Q: What does DFT-PBE give for SiGe [P63/mmc]?
A: The density of states within about 0.2 eV of the Fermi energy is 0.362 states/eV per atom.

Task: estimate the DFT-PBEsol result for In2NSb [P-4m2].
Answer: elastic modulus C11 33.72 GPa, elastic modulus C12 102.4 GPa, elastic modulus C13 68.84 GPa, elastic modulus C33 70.54 GPa and elastic modulus C44 12.00 GPa

Q: What does DFT (LDA) give for platinum monosilicide [#221] (under 12 GPa)?
A: The density of states within about 0.2 eV of the Fermi energy is 0.296 states/eV per atom, the average band velocity magnitude at E_F is 11.03 10⁵ m/s and the relative enthalpy ΔH vs. the Pnma polymorph is 371.1 meV atom⁻¹.

Q: What does DFT (LDA) give for Al5Co3Ir2 [#187]?
A: The density of states within about 0.2 eV of the Fermi energy is 1.057 states/eV per atom, the spin polarization around the Fermi energy is 7.83 % and the maximum site-projected spin moment is 1.401 μ_B.

Q: What does MACE-MPA-0+D3(BJ) (machine-learned potential) give for K3GaSe3 [P21/c] (-4.5% biaxial strain in the (010) plane, other dimensions held)?
A: The strain energy E_s is 25.64 meV atom⁻¹ and the mean biaxial stress (tension positive) is -3.433 GPa.

Task: estimate the PBE+U result for Eu2Y6Ir5C12 [C2/m].
Answer: atomic volume 15.6 A^3/atom

Task: estimate the DFT-PBE result for barium lithium fluoride [#221].
Answer: atomic volume 13.1 A^3/atom

Q: What does MACE-MPA-0 (machine-learned potential) give for Mg2TiSiO6 [R3]?
A: The bulk modulus K is 168 GPa.

Q: What does DFT-PBEsol give for Hf3Al4C6 [#166] (-0.75% isotropic strain within the (0001) plane)?
A: The atomic volume is 11.6 A^3/atom.

Q: What does DFT-PBEsol give for ZnTe [F-43m] (+2.4% biaxial strain in the (001) plane)?
A: The lowest ω_opt(Γ) (< 0 if imaginary) is 173.5 cm^-1.

Q: What does SevenNet-0 (machine-learned potential) give for NbScBa2O6 [#123] ([110] axis strained uniaxially by +0.5%)?
A: The strain energy E_s is 0.241 meV atom⁻¹ and the uniaxial stress σ (positive in tension) is 1.064 GPa.

Task: estimate the DFT (r2SCAN) result for NbTa2N3 [#143] (under uniaxial strain of -2.4% in the [11-20] direction, other dimensions fixed) (remark: doubtful).
Answer: strain energy E_s 11.98 meV atom⁻¹

Q: What does DFT-PBE give for Ge2SiN4 [Cc]?
A: The electron effective mass m* is 0.29 mₑ.

Task: estimate the DFT (LDA) result for WNbS2Te2 [#187].
Answer: density of states within about 0.2 eV of the Fermi energy 0.664 states/eV per atom

Q: What does DFT-PBEsol give for Al3InO6 [#146]?
A: The calculated band gap is 3.41 eV.

Q: What does optB88-vdW give for Ga2ScLaO6 [#121]?
A: The calculated direct band gap is 3.188 eV.

Q: What does PET-OMat-S (machine-learned potential) give for Cd4Mg3SeTe6 [#8] (remark: without LO-TO splitting)?
A: The highest Γ-point phonon frequency is 268 cm^-1.

Q: What does DFT (r2SCAN) give for Na2PdC2 [P-3m1]?
A: The bulk modulus K is 49 GPa.

Q: What does DFT (r2SCAN) give for YNaC2O6 [#5] (under uniaxial strain of +1.6% in the [100] direction, other dimensions fixed)?
A: The calculated band gap is 5.27 eV.

In the lab, Cr2O3 (R-3c) at ambient pressure shows a volume of 9.64 Å³/atom (298 K, diffraction).
Q: What does DFT-PBE give for eskolaite (chromium sesquioxide) (under 7.5 GPa)?
A: The atomic volume is 9.4 A^3/atom.

Q: What does revPBE give for Cu4OS [P-43m]?
A: The hole effective mass (harmonic mean over directions) is 0.363 mₑ.

Task: estimate the DFT (LDA) result for TiMo2PtS8 [P3m1] (+2% biaxial strain in the (0001) plane).
Answer: density of states within about 0.4 eV of the Fermi energy 0.326 states/eV per atom

As measured, unstrained ZnO (P63mc) has a volume of 11.90 Å³/atom (293 K, diffraction).
Q: What does PBE+D3(BJ) give for ZnO [F-43m] (+1.6% uniaxial strain along [111])?
A: The atomic volume is 12.2 A^3/atom.

Task: estimate the DFT-PBEsol result for TiHfPb2O6 [#123] (under 9 GPa) (remark: doubtful).
Answer: electron effective mass m* 0.71 mₑ

In the lab, Mn2CaSb2 (P-3m1) shows an ordered moment of 2.8 μB (trigonal CaAl2Si2-type, for Mn, neutron diffraction).
Q: What does DFT (r2SCAN) give for Mn2CaSb2 [#164]?
A: The maximum site-projected spin moment is 4.230 μ_B.

Task: estimate the MS2 result for ZnCd6SeTe6 [#8].
Answer: electron effective mass m* 0.08 mₑ

Q: What does WC give for Al2RhLi [#225] (constrained to the LiRhGa2 lattice)?
A: The calculated band gap is 0.00 eV.

Task: estimate the SevenNet-0 (machine-learned potential) result for AlGaIn2O6 [#146].
Answer: G_H 69.16 GPa, Hill-averaged Young's modulus 183.1 GPa, elastic modulus C11 293.9 GPa, elastic modulus C12 142.0 GPa, elastic modulus C13 109.5 GPa and elastic modulus C33 258.9 GPa

Task: estimate the r2SCAN+SOC result for Pb3CuZr5 [#193] (under 1 GPa).
Answer: calculated band gap 0.00 eV

Task: estimate the LAK result for an isolated sheet of GeBi2Te4.
Answer: electron affinity 4.05 eV

Q: What does PBEsol+U give for La2TiNiO6 [Fm-3m]?
A: The net magnetization is 0.20 μ_B/atom.

Q: What does PET-OMat-S (machine-learned potential) give for Al7Cu2Ru5 [#123]?
A: The elastic modulus C44 is 103.1 GPa, the Hill-averaged Poisson ratio is 0.270, the longitudinal acoustic velocity (polycrystalline average) is 6.323 km/s, the v_t (polycrystal) is 3.551 km/s and the θ_D^el is 494.3 K.